- Al2GaBP4 (R3m, rhombohedral): HSE06 theoretical energy band gap 1.9 eV
- YNbN2 (P63/mmc), +3% biaxial strain in the (0001) plane: HSE06 min. optical phonon freq. at Γ (imag. as negative) 112.6 1/cm
- InAlSb2 (indium aluminum antimonide) (P-4m2, tetragonal), +2% biaxial strain in the (001) plane: HSE06 theoretical energy band gap 1.0 eV
- MnNi2Ga intermetallic (P4/mmm, tetragonal): HSE06 (remark: doubtful: it relaxed to a cell whose proportions differ from the given one's by over 8%) min. optical phonon freq. at Γ (imag. as negative) 157.0 1/cm
- TiVNi6 intermetallic (Cmmm, orthorhombic): r2SCAN+rVV10 DOS within ~0.2 eV of E_F 0.658 states/eV per atom
- Mn2CoSn intermetallic (F-43m, cubic), +2% biaxial strain in the (111) plane: r2SCAN (remark: doubtful: the run may have ended in a false, metastable or unconverged electronic or spin state) spin polarisation of the electronic states near the Fermi level 81.97 %, largest atomic spin magnetic moment 3.932 μB
- HfTiPd4Al2 intermetallic (P-6m2, hexagonal): PBEsol ρ(300 K) 29 micro-ohm cm
- FrLuSe2 (francium lutetium selenide) (R-3m, rhombohedral), +0.8% biaxial strain in the (10-10) plane: r2SCAN theoretical smallest valence-to-conduction band gap at the same k-point 2.296 eV
- Ba2GeO4 (barium orthogermanate) (Fddd, orthorhombic): SevenNet-l3i5 (machine-learned potential) formation enthalpy -2.4 eV/atom
- Au2Al intermetallic (P-62m, hexagonal): EAM (force field) (remark: doubtful: it relaxed to a cell whose proportions differ from the given one's by over 8%) volume per atom 17 Å³ per atom
- CdLi2Cl2Br2 (Cmmm, orthorhombic): PBEsol formation enthalpy -1.5 eV/atom
- C5Sn3 (R3m, rhombohedral): SevenNet-l3i5 (machine-learned potential) min. optical phonon freq. at Γ (imag. as negative) -440.5 1/cm
- ZnAg2SiSe4 (I-4, tetragonal): PET-MAD-S 1.6 (machine-learned potential) C44 15.00 GPa, polycrystalline Poisson's ratio ν (Hill average) 0.381, longitudinal acoustic velocity (polycrystalline average) 3.671 km s⁻¹, aggregate shear-wave velocity V_S 1.608 km s⁻¹, θ_D from elastic constants 187.1 K
- δ-AuSn (P63/mmc), +0.5% uniaxial strain along [0001]: HSE06 DOS within ~0.2 eV of E_F 0.325 states/eV per atom, Fermi-surface average of v_F 11.46 10⁵ m/s, E(ε) − E(0) 0.155 meV/atom, uniaxial normal stress (compression negative) 0.631 GPa
- V4GeSn3 (P-43m, cubic): PET-OMat-S (machine-learned potential) (remark: not the ground state; without LO-TO splitting) top zone-centre optical mode 259 1/cm
- VW2TiSi8 (vanadium tungsten titanium silicide) (P4/mmm, tetragonal): r2SCAN calculated density 7.175 g/cc, average nearest-neighbor distance 2.573 Å, unit-cell edge length a 3.179 Å, lattice constant c 15.82 Å, mean distance between the titanium site and the 10 closest atoms 2.658 Å
- LaCuOS (lanthanum copper oxysulfide) (Cmme, orthorhombic): PBEsol isotropic shear modulus μ (Hill approximation) 27.84 GPa, Hill-averaged Young's modulus 75.04 GPa, polycrystalline Poisson's ratio ν (Hill average) 0.348, longitudinal acoustic velocity (polycrystalline average) 4.494 km s⁻¹, aggregate shear-wave velocity V_S 2.170 km s⁻¹
- Ru3V3NbTa2Ti3 (Cmm2, orthorhombic): PBEsol (remark: without LO-TO splitting) top zone-centre optical mode 317 1/cm
- Zr3GeO8 (C2/m, monoclinic): HSE06 theoretical energy band gap 3.9 eV
- Ba2CdIn intermetallic (Fm-3m, cubic): SCAN+rVV10 formation enthalpy -0.5 eV/atom
- SiSe2 (silicon diselenide) (Pa-3, cubic): MACE-MPA-0 (machine-learned potential) volume per atom 20 Å³ per atom [observed: SiSe2 (Ibam): volume = 28.25 Å³/atom (diffraction)]
- La2PtTe (lanthanum platinum telluride) (R-3m, rhombohedral): PBEsol min. optical phonon freq. at Γ (imag. as negative) 74.38 1/cm
- W (Pm-3n), +1.5% biaxial strain in the (001) plane, other dimensions held: PBEsol (remark: without LO-TO splitting) top zone-centre optical mode 245 1/cm
- TiZn intermetallic (P4/nmm, tetragonal), on the lattice of TiAg: HISS (remark: doubtful) Fermi-surface average of v_F 3.547 10⁵ m/s